DFT results

MgScTi₄Ni₆ (I4/mmm), -0.8% uniaxial deformation along [110] by PBEsol => calculated band-gap energy 0.0 eV
sodium pyrosilicate (Na₆Si₂O₇) (P2/c) by evGW0@PBEsol => calculated band-gap energy 6.4 eV
cubic K2SnCl6 (Fm-3m) by HSE03 => calculated band-gap energy 3.5 eV
Ti₂Nb₂CoAl₇ (Imm2) by MS0 => calculated band-gap energy 0.0 eV
W₅MoN₆ (P3m1), +2% biaxial (0001) strain at constant perpendicular cell length by HSE06 => calculated band-gap energy 0.0 eV
Heusler TiCo2Al (Fm-3m), +3% uniaxial strain along [001] by HSE06 (remark: doubtful) => calculated band-gap energy 0.0 eV
V₂ReS₄Se₂ (P3m1) by HSE06+D3(BJ) => calculated band-gap energy 0.0 eV
Sn₃Ge₂Si₇ (P3m1), ε_biax = -1% in the (112̄0) plane by HISS+SOC => calculated band-gap energy 0.8 eV
PtRh₃Al₄ (Im3̄m) by HSE06 => calculated band-gap energy 0.0 eV
LiCuZnHfS₄ (P222), -1% uniaxial deformation along [010] by r2SCAN0 => calculated band-gap energy 3.4 eV
Hf₃Zr₃PtCu (R3) by HSE12s+SOC => calculated band-gap energy 0.0 eV
HfSeCl₂ (R3m) by RS-DDH => calculated band-gap energy 2.2 eV
Fr4NaAg3S4 (C2/m) by HSE06 => calculated band-gap energy 2.5 eV
Ru₃Co₂ (I4/mmm), +1.2% uniaxial deformation along [001] by HSEsol => calculated band-gap energy 0.0 eV
1T-niobium diselenide (P3̄m1), applied [0001]–[112̄0] shear of +4.5% by PBEsol+DMFT => calculated band-gap energy 0.0 eV; vs experiment: unstrained NbSe2 (2H, P63/mmc): band gap 0 eV (a metal, no gap)
LaAuSe (P4/nmm) by r2SCAN => calculated band-gap energy 0.5 eV
Au₂HgSiSeTe₃ (P1) by TPSSh (remark: doubtful) => calculated band-gap energy 0.6 eV
Ca₂Au₃As₄ (P4mm) by mBEEF => calculated band-gap energy 0.0 eV
Ba2IrO4 (I4/mmm), +2% biaxial strain in the (001) plane by PBEsol => calculated band-gap energy 0.0 eV; vs experiment: Ba2IrO4 (I4/mmm): band gap 0.11 eV (film, 295 K, optical absorption edge)
Co₂S (Cmcm), applied [001]–[100] shear of +4.5% by rev-vdW-DF2 => calculated band-gap energy 0.0 eV
magnesium indium selenide (MgIn₂Se₄) (P4̄2m) by HSE06 => calculated band-gap energy 2.1 eV
BaSn2O3 (C2/c) by HSE06 => calculated band-gap energy 1.7 eV
Ta₅In₃ (Cmmm) by HSE06 => calculated band-gap energy 0.0 eV
RbHgTlCl6 (P312), on the lattice of CsHgTlCl6 by HSE06 => calculated band-gap energy 3.3 eV